Simulation summary

Crystal & Symmetry & Case & Method & Remark & Result & experiment \\
\hline
Cd3Hg3S5Se & P3m1 & - & r2SCAN & doubtful & energy of formation -0.5 eV/atom & - \\
W4S5Se3 & Pm & neutral S vacancy (site 2 of 5), 24-atom cell, from the pure elements & PBE+D3(BJ) & - & defect formation energy 3.7 eV & - \\
(110)-oriented body-centered tetragonal indium surface & - & 7.3 Å film & PBE & - & surface energy 0.3 J/m2 & In (I4/mmm): mean surface energy = 0.6 J/m² \\
tetragonal WSi2 & I4/mmm & As substituting for Si, 1 in 18 & LDA & - & density of states within about 0.4 eV of the Fermi level 0.164 states/eV per atom & - \\
cobalt monoboride (CoB) & #62 & (100) facet, 7.6 Å film & LDA & - & computed band gap 0.0 eV & bulk CoB (Pnma): band gap = 0 eV (a metal, no gap) \\
pyrite-type nickel diphosphide & - & - & r2SCAN & doubtful: it includes the strain energy of another functional's geometry & energy of formation -0.4 eV/atom & NiP2 (C2/c): formation enthalpy = -0.447 eV/atom (298 K) \\
HfZrGeTiO8 & #82 & neutral point defect v_Ge, 60-atom cell & HSE06 & - & computed gap between filled and empty levels 2.180 eV; net spin moment of the cell 4 μB; largest spin moment on one atom 0.730 μB & - \\
MgZnSiGeO6 & #146 & - & MACE-MPA-0 (machine-learned potential) & - & elastic Debye temperature 643.6 K & - \\
4H-tin disulfide & #186 & point defect N_S (site 1 of 2), 1 in 16 & HSE06 & - & computed gap between filled and empty levels 1.536 eV; net spin moment of the cell 1 μB; largest spin moment on one atom 0.604 μB & - \\
Al4GeSiS10 & Pmn21 & neutral S interstitial, 32-atom cell & HSE06 & - & computed widest gap near the Fermi level 2.266 eV; computed gap between filled and empty levels 2.266 eV & - \\
(110)-oriented K3GaP2 surface & #15 & 21.8 Å film & PBE & - & surface energy 0.2 J/m2 & - \\
LiC & Immm & - & HSE06@PBE & - & computed band gap 4.6 eV & - \\
Ga2NAs & #31 & - & PBE+D3(BJ) & doubtful: it includes the strain energy of another functional's geometry & energy of formation -0.1 eV/atom & - \\
(010)-oriented Ti2CN surface & #59 & 8.5 Å film & PBEsol & - & mean distance to the nearest neighbour 2.057 Å; distance between the film's outermost nuclei 6.487 Å; shortest distance between two atoms 1.968 Å & - \\
Na5Cd2As3 & #139 & - & rev-vdW-DF2 & doubtful: the cell isn't fully relaxed & density of states within about 0.4 eV of the Fermi level 0.126 states/eV per atom & - \\
diamond-cubic germanium & - & - & LDA & - & density of states within about 0.4 eV of the Fermi level 0.029 states/eV per atom & - \\
barium monosilicide (BaSi) & #63 & - & SCAN & doubtful: it includes the strain energy of another functional's geometry & energy of formation -0.5 eV/atom & formation enthalpy = -100 kJ/mol (give or take 0.03, by Knudsen effusion) \\
(11-20)-oriented CdZnSSe surface & #156 & 6.1 Å film & PBE0@PBE & - & computed band gap 3.8 eV & Cd0.5Zn0.5S0.5Se0.5 (wurtzite, P63mc): band gap = 2.43 eV (film, 300 K, optical transmission) \\
SnSi2Ge3 & Imm2 & - & PET-OMAD-S (machine-learned potential) & - & lowest optical phonon at the zone centre (negative if imaginary) 60.51 cm⁻¹ & - \\
AlGaN2 & #156 & - & GW (G0W0 from PBE) & - & computed band gap 4.3 eV & - \\
K3BaSe2Cl & #123 & point defect S_Cl, 1 in 4 & PBEsol+D3 & doubtful: it includes the strain energy of another functional's geometry & substitution energy 2.2 eV & - \\
(100)-oriented InGaTe5 surface & #82 & 7.9 Å film & PBEsol & - & mean distance to the nearest neighbour 2.669 Å; distance between the film's outermost nuclei 7.047 Å; shortest distance between two atoms 2.579 Å & - \\
alpha-quartz GeO2 & P3221 & (0001) surface, 9.6 Å film & PBE & - & surface energy 0.5 J/m2 & - \\
Ge2Si3 & #166 & neutral point defect F_i, 30-atom cell, Si-rich & LDA & doubtful: it includes the strain energy of another functional's geometry & defect formation energy -2.1 eV & - \\